First-principles data

formula, symmetry, system, functional, result, experiment
L12 TiPt3, -, at 12 GPa, PET-OMat-S (machine-learned potential), mean atomic volume 14.7 Å³/atom, TiPt3 (Pm-3m) at ambient pressure: volume = 14.80 Å³/atom (diffraction)
alpha-magnesium hydride, "P4_2/mnm, #136", at 3 GPa, HSE06, calculated minimum direct energy gap 6.030 eV, -
MgCuGa, "I4mm, #107", on the lattice of MgPdGa, HSE06, calculated E_gap 0.00 eV, -
ordered In0.5Ga0.5S0.5Se0.5, "R3m, #160", -, HSE06+D3(BJ), calculated E_gap 1.52 eV, -
ordered CaIn0.5Ga0.5N, "P4mm, #99", at 3 GPa, r2SCAN, electronic DOS in a window of about ±0.2 eV centered on the Fermi energy 0.128 states/eV per atom, -
ordered SnSe0.75Te0.25, "R-3m, #166", on the lattice of Pb4Se3Te, r2SCAN, nearest-neighbor distance averaged over all atoms 3.115 angstrom; average distance from the Sn site to its 6 nearest neighbors 3.134 angstrom, -
Hf2NiGa3, "R-3m, #166", -, LAK, ΔH_f -0.48 eV per atom, -
Sr4SSe3, Pmmm, -, r²SCANh+SOC, calculated minimum direct energy gap 3.145 eV, -